* beta-CdP2 (P43212): r²SCAN+rVV10 atomic volume 23.1 Å3/atom; vs measured: volume = 23.04 Å³/atom (diffraction)
* PtHg (P4/mmm): vdW-DF2 atomic volume 20.6 Å3/atom; vs measured: volume = 16.88 Å³/atom (diffraction)
* LaV₂Al₂₀ (Fd3̄m): r²SCAN0 atomic volume 16.4 Å3/atom; vs measured: volume = 16.99 Å³/atom (diffraction)
* CdMoTeO₆ (cadmium telluromolybdate) (P4̄2₁m): vdW-DF3-opt2 atomic volume 14.0 Å3/atom; vs measured: volume = 14.05 Å³/atom (diffraction)
* Sn₂P₂Se₆ (tin selenohypodiphosphate) (P2₁/c): r²SCAN+D4 atomic volume 26.4 Å3/atom; vs measured: volume = 25.23 Å³/atom (diffraction)
* β-Ti₃Au: optB88-vdW atomic volume 16.5 Å3/atom; vs measured: volume = 16.54 Å³/atom (diffraction)
* LaB₄ (lanthanum tetraboride) (P4/mbm): HSE atomic volume 11.1 Å3/atom; vs measured: volume = 11.21 Å³/atom (diffraction)
* NaCl-type rubidium iodide: vdW-DF2 atomic volume 52.2 Å3/atom; vs measured: volume = 49.47 Å³/atom (diffraction)